Simulation summary

r2SCANh run on thortveitite-type scandium disilicate, P = 10 GPa finished: calculated smallest direct gap = 6.476 eV
DFT-PBEsol run on orthorhombic W5NbTa2 (Fmmm, No. 69) finished: calculated Eg = 0.00 eV
DFT-HSE06 run on 27H-silicon carbide, +1% biaxial strain parallel to (0001) finished: volume per atom = 10.5 A^3/atom; vs expt.: unstrained SiC (24-layer polytype, R3m): volume = 10.37 Å³/atom (diffraction)
DFT-HSE06 run on tetragonal zirconium oxysulfide (P4/nmm, No. 129) finished: calculated smallest direct gap = 1.552 eV
rSCAN run on hexagonal In8Co (P-62m, No. 189) finished: mean density of states in a window of roughly ±0.2 eV centred on EF = 0.432 states/eV per atom
PET-OMAD-S (machine-learned potential) run on Sn5Se5S (Cm) finished: volume per atom = 26.2 A^3/atom
rev-vdW-DF2 run on rhombohedral In2SnSe4 (R-3m, No. 166), R-3m atomic arrangement with 40% mixed pairs finished: mean density of states in a window of roughly ±0.4 eV centred on EF = 0.160 states/eV per atom
DFT-r2SCAN run on high-pressure clinoenstatite (magnesium metasilicate), -1% biaxial strain parallel to (100) finished: strong-absorption onset (α = 10 μm⁻¹) = 7.344 eV, R at 589 nm = 6.181 %, optical constant n at 589 nm = 1.662, optical constant k at λ = 589 nm = 0.000, optical constant n at 193 nm = 1.883, optical constant k at λ = 193 nm = 0.032; vs expt.: unstrained MgSiO3 (clinoenstatite, P21/c): refractive index = 1.654 (at 589 nm)
DFT-HSE06 run on orthorhombic PtNiSi4 (P21212, No. 18) finished: bulk modulus K = 159 GPa
MACE-MPA-0 (machine-learned potential) run on rhombohedral MoMn3O6 (R-3, No. 148) (remark: without LO-TO splitting) finished: highest optical phonon frequency at Γ = 718 cm^-1
LDA+SOC run on tetragonal LiAuBaGe2 (I-4m2, No. 119) finished: mean density of states in a window of roughly ±0.2 eV centred on EF = 0.416 states/eV per atom
PBEsol+SOC run on cubic RhIrMnHf (F-43m, No. 216) finished: net magnetic moment μ = 1.19 Bohr magnetons per atom
DFT-r2SCAN run on trigonal lithium fluorosilicate (P321, No. 150) finished: static dielectric constant κ = 6.1
DFT-r2SCAN run on AgCu2I4 (P-42m), +2% biaxial strain in the (110) plane finished: volume per atom = 33.3 A^3/atom
DFT-PBEsol run on orthorhombic TiWHf2O8 (C222, No. 21) finished: volume per atom = 12.9 A^3/atom
MACE-MPA-0 (machine-learned potential) run on tetragonal Pt4CaSrSb4 (P4mm, No. 99), +4.5% biaxial strain parallel to (001) finished: volume per atom = 24.3 A^3/atom